formula & space group & system & theory & result & experimental value \\
\hline
Hf2ZrC2 & C2/m & (131) surface & r2SCAN & E_vac − EF 3.46 eV & - \\
CaLaFeSbO₆ & P2₁, monoclinic & - & r2SCAN+U & lowest zone-centre optical mode frequency 91 cm^-1 & - \\
calcium pyrotantalate & C2/m, monoclinic & - & HSE06 & calculated Eg (direct) 6.43 eV & - \\
Ba₃Si₂As₄ & C2/c, monoclinic & - & DD-RSH-CAM with spin-orbit coupling & calculated lowest direct band-to-band transition energy minus band gap in DD-RSH-CAM 0.06 eV & - \\
CaGdPd₂As₂ & P6₃/mmc, hexagonal & (11-28) facet & r2SCAN & surface energy per unit area 1.04 J/m² & - \\
Sr₃Ga₂O₆ & R-3, rhombohedral & - & HSEsol & calculated Eg (direct) 4.46 eV; calculated band gap including spin-orbit coupling 4.44 eV; mass density 4.77 g cm⁻³; energy relative to competing phases 47 meV atom⁻¹ & - \\
Zr₃SnO₈ & P1, triclinic & (11-1) facet & r2SCAN & surface energy per unit area 1.29 J/m² & - \\
CsPd₄Sb₁₂ & Im-3, cubic & - & r2SCAN & rms group velocity of electrons at the Fermi energy 4.95 10⁵ m/s; plasma frequency ωp along a 3.71 eV; ħω_p,b 3.71 eV; plasma energy along the c direction 3.71 eV & - \\
Rh₄Pd₂In₂C & P4/mmm, tetragonal & - & r2SCAN & superconducting coherence length in the clean limit 976 nm; London magnetic penetration depth of the defect-free crystal from r2SCAN 66 nm; electron–phonon coupling constant times mean square phonon energy in r2SCAN 156 meV²; α²F-weighted log-average phonon energy from r2SCAN 12.7 meV & - \\
LaCO & C2/m, monoclinic & - & r2SCAN+rVV10 & E_f -2.15 eV atom⁻¹ & formation enthalpy -1339 kJ/mol for La2O2C2 (CO equilibrium pressure over La2O3 + C) \\
MgZnSeS & P3m1, trigonal & - & TASK & calculated difference between the minimum direct gap and the fundamental gap with the TASK functional 0.00 eV & - \\
orthorhombic ZnSnN2 & Pna21 & - & Boltzmann equation in the hybrid HSE06 & relative coherence contribution to the lattice thermal conductivity at 300 K (BTE, HSE06) 0.55 %; max-to-min anisotropy ratio of the phonon thermal conductivity at 300 K from HSE06 BTE calculations 1.08; lattice contribution to the thermal conductivity at 300 K, minimized over direction (Boltzmann equation, HSE06 hybrid functional) 44.26 W/(m K); avg. phonon linewidth/frequency (300 K, BTE, HSE06) 0.43 %; orientationally averaged κph at T = 300 K from the BTE with HSE06 force constants 45.94 W/(m K); directionally averaged HSE06 κL at 300 K with 20 nm grains 7.45 W/(m K) & - \\